{"compound": "cubic SrCl2", "method": "PBEsol", "shear modulus (Hill average) [GPa]": 14.90, "Young's modulus (Hill average) [GPa]": 39.56, "elastic constant C11 [GPa]": 72.92, "elastic constant C12 [GPa]": 20.92, "elastic constant C44 [GPa]": 10.08, "lab value": "shear modulus 16.1 GPa (fluorite), C11 70.2 GPa (195 K, ultrasonic pulse echo), C12 16.4 GPa, C44 9.72 GPa"}
{"compound": "Al2PSb", "space_group": "R3m", "method": "PET-OMAD-S (machine-learned potential)", "remark": "without LO-TO splitting", "top optical phonon [cm⁻¹]": 409}
{"compound": "half-Heusler LiZnAs", "space_group": "F-43m", "system": "-2% biaxial strain in the (001) plane", "method": "HSE06@PBE", "computed band gap [eV]": 1.50, "lab value": "unstrained LiZnAs (F-43m): band gap 1.51 eV"}
{"compound": "MgZnO2", "space_group": "P-6m2", "system": "-1% biaxial strain in the (0001) plane", "method": "GW (G0W0@PBE)", "computed smallest direct gap [eV]": 3.817, "lab value": "MgZnO2 (alloy, P63mc): band gap 4.5 eV (film)"}
{"compound": "ordered Sn0.125Si0.875", "space_group": "P3m1", "system": "in the GeSi7 lattice", "method": "r2SCAN", "density of states within about 0.2 eV of the Fermi level [states/eV per atom]": 0.089}
{"compound": "TiNbC2", "space_group": "P4/mmm", "system": "1/1 SL", "method": "PBEsol", "density [g/cm³]": 6.516, "mean distance to the nearest neighbour [Å]": 2.187, "lattice constant a [Å]": 3.099, "lattice constant c [Å]": 4.373, "mean distance from Ti to its 6 nearest neighbours [Å]": 2.190, "mean distance from Nb to its 6 nearest neighbours [Å]": 2.190}
{"compound": "HfNbN2", "space_group": "P-6m2", "method": "PET-OMAD-S (machine-learned potential)", "energy of formation [eV per atom]": -1.61}
{"compound": "VO", "space_group": "Pm-3m", "method": "LDA", "lowest optical phonon at the zone centre (negative if imaginary) [cm⁻¹]": 195.5}
{"compound": "B2 CsBr", "system": "at 4 GPa", "method": "PBE", "remark": "without LO-TO splitting", "top optical phonon [cm⁻¹]": 95, "lab value": "CsBr (Pm-3m) at ambient pressure: highest zone-centre phonon 76.39 cm⁻¹ (measured phonon dispersion)"}
{"compound": "ordered Ga0.5Al0.5Sb", "space_group": "C222", "method": "SevenNet-l3i5 (machine-learned potential)", "lowest optical phonon at the zone centre (negative if imaginary) [cm⁻¹]": 42.65}
{"compound": "CdPb3", "space_group": "Pm-3m", "method": "PBEsol", "remark": "doubtful", "density of states within about 0.4 eV of the Fermi level [states/eV per atom]": 0.500, "energy of mixing from Pb and Cd in the Fm-3m structure [meV/atom]": 45.47}
{"compound": "TiSiC2", "space_group": "P-4m2", "system": "-2.4% biaxial strain in the (110) plane", "method": "LDA", "energy relative to the unstrained cell [meV/atom]": 8.524, "mean in-plane stress, positive in tension [GPa]": -5.215}
{"compound": "β-LiAl", "system": "[111] axis strained uniaxially by -3%", "method": "PET-OMat-S (machine-learned potential)", "energy relative to the unstrained cell [meV/atom]": 5.693, "uniaxial stress, positive in tension [GPa]": -4.003}
{"compound": "rock-salt CaSe", "method": "LDA", "volume [Å³ per atom]": 24.6}
{"compound": "AlB2-type NbB2", "space_group": "P6/mmm", "system": "+2% biaxial strain in the (11-20) plane, other dimensions held", "method": "PBE", "density of states within about 0.2 eV of the Fermi level [states/eV per atom]": 0.381, "mean Fermi velocity [10⁵ m/s]": 7.496, "Drude plasma energy (mean over directions) [eV]": 8.031, "resistivity times mean free path, ρλ (mean over directions) [10⁻¹⁶ Ω m²]": 6.278, "energy relative to the unstrained cell [meV/atom]": 15.19, "mean in-plane stress, positive in tension [GPa]": 12.61}
{"compound": "fluorite CdF2", "space_group": "Fm-3m", "system": "at 6 GPa", "method": "r2SCAN", "hole mass (harmonic mean over directions) [m_e]": 2.895}
{"compound": "Si3NbN4", "space_group": "Pm-3m", "method": "r2SCAN", "Poisson's ratio (Hill average)": 0.335, "longitudinal speed of sound in a polycrystal [km/s]": 7.861, "transverse speed of sound in a polycrystal [km/s]": 3.918, "elastic Debye temperature [K]": 607.0}
{"compound": "H-phase Ti2AlC", "system": "biaxially strained by +1.5% in the (0001) plane", "method": "PBEsol", "density of states within about 0.2 eV of the Fermi level [states/eV per atom]": 0.334, "energy relative to the unstrained cell [meV/atom]": 6.525, "mean in-plane stress, positive in tension [GPa]": 5.043}
{"compound": "TaNbN", "space_group": "P3m1", "method": "r2SCAN", "density of states within about 0.2 eV of the Fermi level [states/eV per atom]": 0.406, "mean Fermi velocity [10⁵ m/s]": 6.274}
{"compound": "NiAg3", "space_group": "P-6m2", "method": "PBE", "remark": "doubtful: it includes the strain energy of another functional's geometry", "energy of formation [eV per atom]": 0.19}
{"compound": "HfSiC2", "space_group": "P3m1", "system": "[1-100] axis strained uniaxially by -0.8%", "method": "PBEsol", "mean transverse strain [%]": 0.249}
{"compound": "MgAl2O4 spinel", "space_group": "Fd-3m", "method": "PBEsol", "lattice constant a [Å]": 8.105, "density [g/cm³]": 3.549, "mean distance to the nearest neighbour [Å]": 1.926, "shortest distance from O to its first shell of neighbours [Å]": 1.923, "longest distance from O to its first shell of neighbours [Å]": 1.944, "lab value": "a = 8.083 Å (spinel, quenched from 1073 K, X-ray diffraction), density 3.578 g/cm³ (spinel, 298 K)"}
{"compound": "D022 NbAl3", "method": "LDA", "energy of formation [eV per atom]": -0.44}
{"compound": "ε-ZrH2", "system": "at 15 GPa", "method": "PBEsol", "density of states within about 0.2 eV of the Fermi level [states/eV per atom]": 0.154, "mean Fermi velocity [10⁵ m/s]": 5.295, "elastic constant C11 [GPa]": 335.0, "elastic constant C12 [GPa]": 141.6, "elastic constant C13 [GPa]": 162.2, "elastic constant C33 [GPa]": 204.4}